LDA gives trigonal BaSi2 in P-3m1 a density of states within about 0.2 eV of the Fermi level of 0.367 states/eV per atom and a mean Fermi velocity of 5.916 10⁵ m/s.

HSE06 predicts that cubic Ga4AsBi3 in P-43m has a theoretical band gap of 0.00 eV.

LDA predicts that tetragonal TaCoGe in P4/nmm (+1.5% [001] uniaxial strain, lateral dimensions fixed) has a density of states within about 0.2 eV of the Fermi level of 0.463 states/eV per atom.

HSE06 predicts that orthorhombic LaYPt2 in Amm2 has a volume of 23.7 Å³/atom.

MS-B86bl predicts that TiPtCuAl in F-43m has a volume of 14.3 Å³/atom.

LDA+U predicts that Gd2MnNi2 in Immm has a density of states within about 0.2 eV of the Fermi level of 1.004 states/eV per atom, a spin polarisation near the Fermi level of 22.17 % and a largest spin moment on one atom of 7.058 μB.

PBEsol predicts that ZrGeSb in P4/nmm (+2% uniaxial strain along [001], other dimensions held) (remark: without LO-TO splitting) has a top optical phonon of 209 cm-1.

PBEsol gives orthorhombic perovskite KNbO3 (biaxial ε∥ = -1.2%, (001) plane) a volume of 12.6 Å³/atom. When unstrained KNbO3 (Amm2) is measured, the volume is 12.94 Å³/atom (diffraction).

r2SCAN gives tetragonal CaNiSi3 in I4mm a resistivity times mean free path, ρλ (along c) of 20.52 10⁻¹⁶ Ω m².

HSE06 predicts that trigonal SrCaPt2Ga2 in P-3m1 (with the lattice vectors of SrYPt2Ga2) has a theoretical band gap of 0.00 eV.

PBEsol predicts that SrZrPt2Zn2 in P-3m1 has a resistivity times mean free path, ρλ (along c) of 28.64 10⁻¹⁶ Ω m².

PBEsol gives rhombohedral WRu3Si4 in R3 (sheared by +0.75% between the [11-20] and [1-100] axes) a density of states within about 0.2 eV of the Fermi level of 0.572 states/eV per atom, an energy relative to the unstrained cell of 0.284 meV/atom and a shear stress of 0.910 GPa.

PBEsol gives rhombohedral Ba2CaZn3O3S3 in R3 (biaxial ε∥ = -4.5%, (0001) plane) a static permittivity of 10.9.

PET-OMat-S (machine-learned potential) predicts that rhombohedral Ca2PtAu3 in R-3m has a bulk modulus of 92 GPa.

TM predicts that RbTl2NbSe4 in I-42m (remark: doubtful) has a mean electron mass of 0.99 m_e.

Stillinger-Weber (force field) gives rhombohedral CdSe in R3m (-1% uniaxial deformation along [1-100]) an energy relative to the unstrained cell of 0.718 meV/atom and a uniaxial stress, positive in tension of -0.826 GPa.